DFT results

We ran SevenNet-l3i5 (machine-learned potential) on N substituting for C in rock-salt GeC (space group Fm-3m) (1 in 16) and found that its substitution energy E$_{sub}$ is -1.77 eV.

When the (0 0 1) surface plane of wolframite indium niobate (t$_{film}$ = 10.4 Å) is calculated with PBE, the E$_{vac}$ − E$_{CBM}$ is 4.20 eV.

We ran PBE on the (0 0 1) surface plane of orthorhombic NbTa$_{2}$C$_{3}$ (space group Immm) (t$_{film}$ = 4.8 Å) and found that its density of states within about 0.2 eV of the Fermi energy is 0.675 states/eV per atom.

We ran PBEsol on Pb substituting for In (next to 1 As and 3 P) in CuPt-ordered In$_{2}$PAs (1/14 substitution) and found that its unit-cell parameter a is 4.255 Å, its mean distance between the dopant and its 4 nearest neighbours is 2.722 Å and its lattice volume change on a per-atom basis is 1.631 %.

When a neutral O-site vacancy in rutile iridium dioxide (periodic cell with 24 atoms) is calculated with PBE, the density of states within about 0.4 eV of the Fermi energy is 0.472 states/eV per atom.

When In substituting for Cd in NaCdSb (space group Pnma) (1 in 8) is calculated with r²SCAN+rVV10, the substitution energy E$_{sub}$ is 0.52 eV.

When trigonal ZnMgO$_{2}$ (space group P3m1) is calculated with HSEsol, the computed largest spacing between adjacent energy levels near the Fermi level is 3.204 eV and the computed energy separation between the highest filled and lowest empty states is 3.204 eV. In the lab, Mg0.5Zn0.5O (alloy) shows a band gap of 4.5 eV (film).

We ran r²SCAN on tetragonal FeZr$_{2}$ (space group I4/mcm) and found that its unit-cell parameter a is 6.224 Å and its unit-cell parameter c is 5.750 Å. Experiment gives FeZr2 (I4/mcm) a = 6.385, c = 5.596 Å (diffraction).